First-principles data

Crystal & Symmetry & Case & experiment & Theory & Average volume per atom [Å³ per atom] \\
\hline
Rb$_2$MgSiO$_4$ & I$\bar{4}$ & - & - & LDA & 15.0 \\
BaZnF$_4$ & I4$_1$/a & - & BaZnF4 (Cmc21): volume = 14.79 Å³/atom (10 K, diffraction) & r2SCAN & 16.6 \\
double perovskite Na$_2$LiAlH$_6$ & - & - & - & r2SCAN+rVV10 & 9.6 \\
NaCaGdF$_6$ & P3 & - & - & r2SCAN & 12.4 \\
ordered Hf$_{0.5}$Ti$_{0.5}$Cl & R3m & - & - & r2SCAN & 21.1 \\
La2GeBr2 & R-3m & - & - & r2SCAN+D4 & 34.0 \\
SmCo2N2 & I4/mmm & without spin polarization & - & r2SCAN & 11.0 \\
IrIn2 & Fddd & - & - & r2SCAN & 20.0 \\
TaWB$_3$ & Cmcm & - & - & r2SCAN & 9.6 \\
cubic ZrAl$_3$ & - & - & ZrAl3 (I4/mmm): volume = 17.28 Å³/atom (diffraction) & LDA & 16.5 \\
La$_3$ThSb$_2$ & P$\bar{4}$m2 & - & - & r2SCAN & 33.0 \\
MgTe$_3$ & Im$\bar{3}$m & - & - & r2SCAN+rVV10 & 29.4 \\
BiHgSn$_2$F$_4$ & P$\bar{1}$ & - & - & r2SCAN & 22.0 \\
TlPbSCl & Cmcm & - & - & r2SCAN+rVV10 & 27.9 \\
Ra$_4$ZrSe$_6$ & R$\bar{3}$c & - & - & r2SCAN+rVV10 & 33.8 \\
V$_2$O$_5$ & P4/nmm & - & V2O5 (Pmmn): volume = 12.80 Å³/atom (292 K, diffraction) & r2SCAN+rVV10 & 12.5 \\